Calculated properties

Formula & Symmetry & Case & Functional & Result & experiment \\
\hline
Ruddlesden-Popper Sr2TiO4 & I4/mmm & +1.5% shear strain between [100] and [001] & HSE & calculated bandgap energy 3.51 eV & unstrained Sr2TiO4 (I4/mmm): band gap 3.52 eV (powder, 295 K, diffuse reflectance) \\
zinc-blende MgSe & - & -1.2% (111) biaxial strain & r²SCAN & strain energy per atom 2.207 meV/atom; mean biaxial stress (tension positive) -1.133 GPa & - \\
ordered Na$_{0.5}$Li$_{0.5}$SnBr$_3$ & R3, No. 146 & - & DFT-LDA & electron effective mass 0.81 m_e & - \\
AuInTe$_2$ & P1, No. 1 & +1.6% (001) biaxial strain & HSE & calculated bandgap energy 1.56 eV & - \\